SnPb4SeTe4 (R3m)
functional: LDA
formation energy: -0.41 eV per atom

palmierite-type Sr3V2O8, under uniaxial strain of +2.4% in the [0001] direction
functional: r²SCAN
E(ε) − E(0): 3.903 meV atom⁻¹
longitudinal stress in uniaxial tension (+) or compression (−): 3.659 GPa

Fe2Mo (P6_3/mmc), under uniaxial strain of +1% in the [11-20] direction
functional: GGA-PBE
remark: doubtful
unit-cell edge length c: 7.777 angstrom
density ρ: 9.335 g cm⁻³
average nearest-neighbor distance: 2.443 angstrom
shortest bond length from Mo to its first coordination sphere: 2.722 angstrom
longest Mo bond length in the first coordination shell: 2.919 angstrom
mean transverse strain ε_trans: -0.239 %
lab value: unstrained Fe2Mo (P63/mmc): a = 4.73, c = 7.76 Å (powder)

LiPt4Au2Cd (Pmmm), +2.4% biaxial strain parallel to (001), zero out-of-plane strain
functional: GGA-PBE
density of electronic states g(E) within roughly 0.2 eV on either side of the Fermi level: 0.510 states/eV per atom
E(ε) − E(0): 18.78 meV atom⁻¹
average of the two in-plane principal stresses (tension taken as positive): 7.089 GPa

MgZnAl4O8 (F-43m), at p = 20 GPa
functional: CHGNet 0.3.0 (machine-learned potential)
cell volume per atom: 8.9 A^3/atom

ordered Sn0.125Si0.375Ge0.5 (Cm), (001) biaxial strain, ε = +1.6%
functional: GGA-PBE
lattice parameter a: 13.56 angstrom
lattice parameter b: 8.220 angstrom
unit-cell edge length c: 9.711 angstrom
density ρ: 4.222 g cm⁻³
average nearest-neighbor distance: 2.466 angstrom
shortest bond length from Si to its first coordination sphere: 2.423 angstrom

BaPbTi2O6 (Pmm2), -3% biaxial strain in the (100) plane
functional: GGA-PBE
lattice parameter a: 3.986 angstrom
lattice parameter b: 7.551 angstrom
unit-cell edge length c: 4.469 angstrom
density ρ: 6.621 g cm⁻³
average nearest-neighbor distance: 2.022 angstrom
shortest bond length from Ti to its first coordination sphere: 1.766 angstrom

FePtNi2 (R-3m)
functional: LDA
density of electronic states g(E) within roughly 0.2 eV on either side of the Fermi level: 1.049 states/eV per atom
average electron speed at the Fermi level: 3.249 10⁵ m/s
spin polarization around the Fermi energy: -61.78 %
maximum site-projected spin moment: 2.619 μ_B

Cs2Ge2Cl3Br3 (Cm)
functional: LDA
shortest bond length from Cs to its first coordination sphere: 3.609 angstrom
longest Cs bond length in the first coordination shell: 3.850 angstrom

trigonal Se
functional: LDA
remark: doubtful: it relaxed to a cell whose proportions differ from the given one's by over 8%; without LO-TO splitting
highest optical phonon frequency at Γ: 198 1/cm
lab value: highest zone-centre phonon = 237 cm⁻¹ (Raman-active A1 mode)

CsICl2 (R-3m)
functional: r²SCAN+SOC
computed direct gap Eg,dir: 2.664 eV

TaBiO4 (Cmcm)
functional: LDA
cell volume per atom: 13.7 A^3/atom
lab value: TaBiO4 (Pnna): volume = 13.72 Å³/atom (diffraction)

GeSi5 (P3m1), at p = 3 GPa
functional: GLLB-SC
computed direct gap Eg,dir: 1.821 eV

Ti7CN6 (R-3m), under uniaxial strain of +2.4% in the [0001] direction
functional: GGA-PBE
cell volume per atom: 9.8 A^3/atom

Bi2O2Se (I4/mmm)
functional: GGA-PBE
computed electronic band gap: 0.39 eV

NbWCo4 (F-43m)
functional: r²SCAN
density of electronic states g(E) within roughly 0.2 eV on either side of the Fermi level: 1.028 states/eV per atom
spin polarization around the Fermi energy: -15.72 %
maximum site-projected spin moment: 1.553 μ_B

MgS (P6_3mc)
functional: GGA-PBEsol
static k value: 6.7
lab value: MgS (rock salt, Fm-3m): static permittivity = 11

ZrTi2MoN4 (R3m), +2.4% biaxial strain in the (10-10) plane
functional: PET-MAD-S 1.6 (machine-learned potential)
cell volume per atom: 10.5 A^3/atom

HfGe2SiO8 (Pmmm)
functional: GGA-PBEsol
formation energy: -2.37 eV per atom

CoNiSi2 (P2_1), -3.6% [100] uniaxial strain, lateral dimensions fixed
functional: GGA-PBEsol
computed electronic band gap: 0.00 eV

CoPtPdNi (Pm), (001) biaxial strain, ε = +0.5%
functional: EAM (force field)
E(ε) − E(0): 0.258 meV atom⁻¹
average of the two in-plane principal stresses (tension taken as positive): 0.647 GPa

ordered Hf0.375Ti0.625N (P4/mmm)
functional: GGA-PBE
formation energy: -1.72 eV per atom

MgTe (P63/mmc)
functional: GW (G0W0@PBE)
computed electronic band gap: 1.62 eV
lab value: MgTe (phase not stated): band gap = 3.49 eV

LiHAs2O6 (R32)
functional: SevenNet-0 (machine-learned potential)
remark: doubtful: it includes the strain energy of another functional's geometry
formation energy: -1.02 eV per atom